DFT results

## rhombohedral GaLiO2 [R-3m]
HSE06 hybrid DFT results
calculated direct gap E_g,dir: 4.594 eV
measured: GaLiO2 (Pna21): band gap 5.6 eV (powder, optical band gap)

## monoclinic C14H18Au2Cl4N2 [C2/m]
HSE06+D3 results
calculated direct gap E_g,dir: 2.740 eV

## monoclinic HgAgLiSiSe4 [Pc]
DFT-LDA results
calculated direct gap E_g,dir: 0.682 eV

## tetragonal SiGeO4 [I-4]
CAM-B3LYP results
calculated direct gap E_g,dir: 9.980 eV
optical transition energy (median): 17.55 eV